At the DFT (r2SCAN) level, trigonal CV₂ (P3̄m1) shows a cell volume per atom of 10.8 Å³ per atom. In experiments on CV2 (Pbcn), the volume is 10.99 Å³/atom (diffraction).
According to r2SCAN+rVV10, the orthorhombic GaSe₂(130) surface (Pnnm) has a surface energy γ of 0.33 J m⁻².